PBEsol+DMFT gives Co2PdGe2 in P4/mbm, No. 127 a largest paramagnetic-state d-shell local moment at long times of 0.155 μB, a maximum short-time (τ = 0) d-shell moment of 1.371 μB and a quasiparticle mass renormalization of 1.373.
MACE-MPA-0 (machine-learned potential) predicts that TiCdN2 in I-42d, No. 122 has a second-order elastic constant C44 of 64.27 GPa, a VRH Poisson's ratio of 0.350, a longitudinal acoustic velocity (polycrystalline average) of 6.063 km/s, a transverse elastic wave velocity in the polycrystal of 2.915 km/s and a θD^el of 403.7 K.
PET-OMat-S (machine-learned potential) gives anti-rutile dititanium nitride (-3% uniaxial strain along [001]) a V/N of 12.3 A^3/atom. When unstrained Ti2N (P42/mnm) is measured, the volume is 12.37 Å³/atom (diffraction).
HSE06 hybrid DFT gives Fe3GeO4 in I-42m (at 6 GPa) (remark: not the ground state) a V/N of 12.4 A^3/atom.
CAM-B3LYP predicts that ordered Cs0.25K0.75Cl2F in I4/mmm, No. 139 has a calculated E_gap of 7.42 eV.
rMS-RPBEl gives Ir2Sc4Mg in R-3m, No. 166 an average DOS within approximately ±0.2 eV of the Fermi level of 0.871 states/eV per atom.
HSE06+D3 gives C4Cl3CoO4Pb in R3, No. 146 a V/N of 21.4 A^3/atom.
B1WC gives TiSn3S7Se in R3m (+2% uniaxial strain along [0001], other dimensions held) a calculated E_gap of 1.35 eV.
SCAN+rVV10 predicts that FeRuHfGe in F-43m, No. 216 has a median ħω of optical transitions of 2.933 eV.
r2SCAN+D3(BJ) predicts that C18H12N2O2 in P-1, No. 2 has a minimum optical phonon frequency ω_min at the Γ point (imaginary modes negative) of 41.13 cm-1.
SevenNet-0 (machine-learned potential) gives In2CuAg2 in I4/mmm, No. 139 a minimum optical phonon frequency ω_min at the Γ point (imaginary modes negative) of 34.04 cm-1.
DFT (PBEsol) gives RhIn2 in I4/mcm, No. 140 a V/N of 19.4 A^3/atom.